Simulation summary

Crystal; Space group; Case; Functional; Remark; Cell volume per atom [Å³/atom]; experimental value
Li2PbNb2O7; I4/mmm, #139; -; LDA; -; 11.4; -
RuPtCu2Al8; C2, #5; -; PET-OMat-S (machine-learned potential); doubtful: it relaxed to a cell whose proportions differ from the given one's by over 8%; 15.5; -
cinnabar (HgS); -; -1.5% biaxial strain in the (10-10) plane; PBEsol+D3(BJ); -; 19.7; unstrained HgS (P3221): volume = 23.55 Å³/atom (diffraction)
LiCuMn2O4; P-1, #2; -1.2% biaxial strain in the (001) plane; PET-OMat-S (machine-learned potential); -; 11.8; -
Pd2CuSn; Pmm2, #25; -; vdW-DF-cx; -; 15.4; -
SrLaFe2O6; P4/mmm, #123; spins ferromagnetic; GGA-PBE; -; 11.6; -
HfTi2N2O; I4mm; -; LDA; -; 10.0; -
Li2Sn5; P4/mbm; -; GGA-PBEsol; -; 22.9; volume = 23.56 Å³/atom (diffraction)
LaBi3O8; Cm, #8; -; MACE-MPA-0 (machine-learned potential); -; 15.5; -
alpha-cristobalite-like CO2; P41212; -; revPBE; -; 7.9; CO2 (Pa-3): volume = 14.82 Å³/atom (150 K, diffraction)
BaSrZrTiO6; I-4; -; rigid-ion Morse (force field); doubtful; 13.4; -
MgGeO2; P4mm, #99; -; rev-vdW-DF2; -; 14.4; -